We ran r2SCAN meta-GGA on CsLiCdS2 in P3m1 and found that its calculated band gap is 2.07 eV.

When Re4S5Se3 in Cm is calculated with HISS+SOC, the calculated band gap is 0.00 eV.

We ran BLYP on FePb2 in Fmmm and found that its calculated band gap is 0.00 eV.

When ZrAgGa2 in P4/mmm (at 3 GPa) is calculated with vdW-DF3-opt1, the calculated band gap is 0.00 eV.

When Ca2PtNiGe2 in P-4m2 is calculated with r2SCAN+rVV10, the calculated band gap is 0.00 eV.

We ran DFT-LDA on MgZn5S2Te4 in P3m1 (at 6 GPa) and found that its calculated band gap is 0.18 eV.

We ran HSE06 hybrid DFT on B4 MgS and found that its calculated band gap is 4.56 eV.

When Sc2SbAsO6 in R3m (-1.6% biaxial strain in the (10-10) plane) is calculated with DSH, the calculated band gap is 6.15 eV.

We ran HISS on LaIrC2 in Cmcm and found that its calculated band gap is 0.00 eV.

When CsKPdH2 in R3m is calculated with rSCAN, the calculated band gap is 2.07 eV.

When TiNiSi in P-62m is calculated with r2SCAN meta-GGA, the calculated band gap is 0.00 eV.

We ran DD-PBE0+SOC on Ga2Te5 in I4/m and found that its calculated band gap is 1.33 eV. As measured, Ga2Te5 (I4/m) has a smallest direct gap of 1.36 eV (film, optical absorption corrected for scattering).